{"compound": "ScTaO4", "space_group": "C2/m", "method": "DFT-PBE", "remark": "doubtful", "harmonic mean of the directional hole effective masses [mₑ]": 6.830}
{"compound": "aluminum antimonide (AlSb)", "system": "(110) face, 13.1 Å film", "method": "DFT-PBE", "E_vac − E_CBM [eV]": 4.20, "measured": "electron affinity = 3.65 eV (single crystal, (110) face, photoelectric threshold minus gap)"}
{"compound": "GaAlO3", "space_group": "R32", "system": "Ge substituting for Al, 1 in 8", "method": "DFT-PBEsol", "substitutional energy [eV]": 5.74}
{"compound": "orthorhombic Al₅PAs₃Sb", "space_group": "Imm2", "system": "(010) face, 4.1 Å film", "method": "DFT-HSE06", "calculated direct band gap [eV]": 2.153}
{"compound": "tetragonal Na₄Li₂MnCl₈", "space_group": "I4/mmm", "method": "RPBE", "magnetic moment [μ_B/atom]": 0.33}
{"compound": "tetragonal In₂GaAlAs₄", "space_group": "I4̄", "system": "Si_Al, 1 in 4", "method": "DFT-PBEsol", "remark": "doubtful", "substitutional energy [eV]": 1.43}
{"compound": "LaSc2RuO6", "space_group": "R3", "method": "DFT-r2SCAN", "largest single-site spin moment (m_max) [Bohr magnetons]": 0.625}
{"compound": "orthorhombic CrNiTe₂", "space_group": "Imm2", "system": "(010) face, 17.1 Å film", "method": "SevenNet-l3i5 (machine-learned potential)", "surface energy per unit area [J m-2]": 0.67}
{"compound": "cubic Mn₄Co₃NiAl₄Si₄", "space_group": "P4̄3m", "method": "PET-OMat-S (machine-learned potential)", "Hill shear modulus [GPa]": 99.34, "polycrystalline Young's modulus (Hill) [GPa]": 256.4, "ω_max(Γ) of the simulation cell [cm⁻¹]": 406.9, "formation energy referenced to the F4̄3m phases of MnCoAlSi and MnNiAlSi [meV per atom]": -8.919}
{"compound": "cadmium pyroarsenate (Cd₂As₂O₇)", "system": "(110)-cut slab, about 11 Å thick, with Se for the outermost O", "method": "PBE0@PBE", "VBM depth below vacuum [eV]": 7.50}
{"compound": "In2GaAl3P6", "space_group": "Cm", "method": "PET-MAD-S 1.6 (machine-learned potential)", "polycrystalline longitudinal sound velocity [km/s]": 5.997, "transverse sound velocity vt of the polycrystalline aggregate [km/s]": 3.367, "elastic Debye temperature θD [K]": 397.6}
{"compound": "B2 ScRu", "space_group": "Pm3̄m", "method": "DFT-r2SCAN", "isotropic Poisson ratio (VRH)": 0.333, "polycrystalline longitudinal sound velocity [km/s]": 5.521, "transverse sound velocity vt of the polycrystalline aggregate [km/s]": 2.761, "elastic Debye temperature θD [K]": 363.8}
{"compound": "nickel (Ni)", "system": "Ru_Ni, 1 in 27", "method": "DFT-PBE", "unit-cell parameter a [angstrom]": 3.534, "average distance from the dopant site to its 12 nearest neighbors [angstrom]": 2.510, "relative change in volume per atom [%]": 1.312}
{"compound": "orthorhombic LaBi₂", "space_group": "Cmce", "method": "DFT-PBEsol", "remark": "without LO-TO splitting", "ω_max(Γ) [cm⁻¹]": 130}
{"compound": "SnGe4Si", "space_group": "P3m1", "method": "DFT-PBE", "unit-cell parameter a [angstrom]": 4.159, "c-axis length [angstrom]": 10.12}
{"compound": "hexagonal Sc₃Al", "space_group": "P6₃/mmc", "system": "(0001) face, 9.9 Å film", "method": "DFT-r2SCAN", "N(E) within ~0.2 eV of EF [states/eV per atom]": 1.445}
{"compound": "2H-tungsten telluride", "system": "2D form, 1 layer", "method": "HSE06@PBE", "calculated direct band gap [eV]": 1.467}
{"compound": "hexagonal TaNbSe₂Te₂", "space_group": "P6̄m2", "system": "Bi_Se, 1 in 8", "method": "PET-OMat-S (machine-learned potential)", "remark": "doubtful: it includes the strain energy of another functional's geometry", "substitutional energy [eV]": 2.00}
{"compound": "rhombohedral copper indium diselenide (CuInSe₂)", "space_group": "R3m", "system": "(112̄0) face, 8.2 Å film", "method": "DFT-r2SCAN", "VBM depth below vacuum [eV]": 4.91, "measured": "CuInSe2 (I-42d): ionisation energy = 5.65 eV (single crystal, (011) face, photoelectron spectroscopy)"}
{"compound": "ZrNi", "system": "(010)-cut slab, about 10 Å thick, with Hf for the outermost Zr", "method": "DFT-PBE", "N(E) within ~0.2 eV of EF [states/eV per atom]": 0.884}
{"compound": "ZrTiN2", "space_group": "P-6m2", "method": "DFT-PBEsol", "N(E) within ~0.4 eV of EF [states/eV per atom]": 0.291}
{"compound": "tetragonal CoCu₂", "space_group": "I4/mmm", "system": "(001) face, 16.5 Å film", "method": "PET-OMat-S (machine-learned potential)", "surface energy per unit area [J m-2]": 1.59}
{"compound": "hexagonal W₂SSe₃", "space_group": "P6̄m2", "system": "Te_Se (site 3 of 3), 1 in 18", "method": "SevenNet-0+D3(BJ) (machine-learned potential)", "substitutional energy [eV]": 0.86}
{"compound": "trigonal Pb₃Ge₂Si", "space_group": "P3m1", "method": "PW91", "mean atomic volume [Å3/atom]": 33.3}